Computed values

ScGaAl2N4 in P3m1, no. 156 by DFT (PBEsol) => K0 179 GPa
Mg4CuO5 in I4/mmm, no. 139, +2% biaxial strain in the (001) plane by DFT-LDA => average DOS within approximately ±0.2 eV of the Fermi level 0.303 states/eV per atom, strain energy per atom 7.021 meV atom⁻¹, ⟨σ∥⟩ (tension positive) 5.819 GPa
MoSTe, nanosheet by hybrid DFT (HSE06) => computed bandgap energy 1.5 eV
Ga5AlSb6 in P3m1, no. 156 by DFT (PBEsol) => formation energy from the elements -0.1 eV/atom
Ag2PbSnS4 in C2/m, no. 12, +1.6% uniaxial strain along [100] by PBE+D3 => average DOS within approximately ±0.2 eV of the Fermi level 0.218 states/eV per atom
ZnAl2O4 spinel in Fd-3m, -3% biaxial strain in the (001) plane by rigid-ion Morse (force field) => average volume per atom 9 Å³/atom; vs experimental value: unstrained ZnAl2O4 (Fd-3m): volume 9.44 Å³/atom (diffraction)
MoSnS2Se2 in P3m1, no. 156 by r2SCAN+rVV10 => average DOS within approximately ±0.2 eV of the Fermi level 0.228 states/eV per atom
Sr2HfSnO6 in I4/m, no. 87, on the lattice of Sr2TiSnO6 by PBE0 => computed minimum vertical band gap 7.365 eV
CaLi2 in I4/mmm, no. 139 by DFT (PBEsol) (remark: doubtful) => ⟨dNN⟩ 3.151 Å, length of lattice vector c 11.36 Å, average of the 13 shortest interatomic distances from the Li site 3.423 Å
Mg2MnSe3 in C2/m, +2% biaxial strain in the (100) plane, other dimensions held by DFT (PBEsol) => hole eff. mass (directional harmonic avg.) 0.507 m_0, largest single-site spin moment (m_max) 4.242 Bohr magnetons, strain energy per atom 7.577 meV atom⁻¹, ⟨σ∥⟩ (tension positive) 2.991 GPa
AgFeC2O6 in R-3, -3% uniaxial strain along [0001], other dimensions held by PBE0 (remark: not the ground state) => computed bandgap energy 3.0 eV
Gd2Co17C3 in R-3m by PBE+U => lattice parameter along the a axis 8.569 Å, length of lattice vector c 12.21 Å
Hf2RuSiO8 in P-4m2, no. 115, at 1.5 GPa by DFT (r2SCAN) => computed minimum vertical band gap 0.963 eV
SnSi5C6 in P3m1, no. 156 by DFT (PBE) => formation energy from the elements 0.0 eV/atom
Cd2FeO6, nanosheet by vdW-DF-cx (remark: doubtful: the run may have ended in a false, metastable or unconverged electronic or spin state) => net magnetization 0.2 μB/atom
RbRe2O6 in Fd-3m by RPBE => net magnetization 0.2 μB/atom